DFT results

tetragonal ZrScN2 [P4/mmm, tetragonal] by RPA@r2SCAN → ΔHf -2.00 eV per atom
tetragonal Ir3Ta [I4/mmm, tetragonal] by rev-vdW-DF2 (remark: doubtful: it includes the strain energy of another functional's geometry) → energy difference ΔE with respect to the Pm-3m phase 71.50 meV atom⁻¹
tetragonal Pb4AuPt3Sr2 [P-4m2, tetragonal] by SCAN → density of states within about 0.2 eV of the Fermi energy 0.447 states/eV per atom
orthorhombic Hf5C4N [Immm, orthorhombic] by MACE-MPA-0 (machine-learned potential) → arithmetic mean of the Voigt and Reuss shear moduli 209.5 GPa, E_Hill 508.0 GPa, Poisson's ratio from the Hill-averaged bulk and shear moduli 0.212, longitudinal wave speed cL in a polycrystal 6.681 km/s, aggregate shear-wave velocity VS 4.037 km/s, Debye temperature ΘD from the average sound velocity 575.1 K
orthorhombic H4CuO2Cl2 [Pmna, orthorhombic], at p = 7.5 GPa by rev-vdW-DF2 → V/N 10.0 Å³ per atom [measured: H4CuO2Cl2 (Pmna) at ambient pressure: volume = 12.34 Å³/atom (diffraction)]
rhombohedral RuNaO3 [R-3c, rhombohedral] by DFT (r2SCAN) (remark: not the ground state) → V/N 10.8 Å³ per atom
K2CdCl2Br2 [I4/mmm] by DFT (r2SCAN) → V/N 31.7 Å³ per atom
rhombohedral SrAsH [R3m, rhombohedral], biaxially strained by -0.75% in the (0001) plane by vdW-DF-cx → V/N 21.6 Å³ per atom
C15 Co2Zr [Fd-3m, cubic], biaxially strained by +1% in the (001) plane by EAM (force field) → lowest optical-branch frequency at the BZ center (negative for an imaginary mode) 97.88 cm⁻¹
cubic Pd3NiFe12 [Pm-3m, cubic], fixed Fe12Co3Ni cell by SOGGA → magnetization M 2.03 Bohr magnetons per atom
Zr5Cu2In [I4/mmm] by rSCAN → density of states within about 0.2 eV of the Fermi energy 0.816 states/eV per atom
cubic MgSr2SO6 [Fm-3m, cubic] by DFT (PBEsol) → ε(0) 14.3
triclinic C3H3N7S3 [P-1, triclinic], at p = 4.5 GPa by HSE06+D3 → theoretical Eg (direct) 1.333 eV
rhombohedral ordered SnTe0.25S1.75 [R3m, rhombohedral], fixed Mo4TeS7 cell by MS1 → density of states within about 0.4 eV of the Fermi energy 0.371 states/eV per atom
tetragonal InPt6Ni [P4/mmm, tetragonal], biaxially strained by +2% in the (100) plane by MACE-MPA-0 (machine-learned potential) → strain-induced change in total energy 6.791 meV atom⁻¹, mean biaxial stress (tension positive) 3.301 GPa
hexagonal ZnCaOTe [P6_3mc, hexagonal], fixed SrZnOTe cell by GW (G0W0@PBEsol) → theoretical Eg (direct) 2.577 eV